Computed values

| compound | space group | case | functional | result | experimental value |
|---|---|---|---|---|---|
| NaGe<sub>2</sub> | No. 164 | - | PET-OMat-S (machine-learned potential) | formation enthalpy -0.04 eV atom⁻¹ | - |
| ScTaB2 | Pmn21 | +1.5% biaxial strain in the (010) plane | PET-OMat-S (machine-learned potential) | V/N 12.4 Å³ per atom | - |
| ZnSiO<sub>3</sub> | No. 44 | uniaxial strain ∥ [100]: +1.2% | GGA-PBEsol | V/N 8.8 Å³ per atom | unstrained ZnSiO3 (C2/c): volume = 11.05 Å³/atom (diffraction) |
| alpha-CsCl | No. 221 | - | PBEsol+D3(BJ) | directionally averaged hole effective mass (harmonic mean) 1.125 m₀ | - |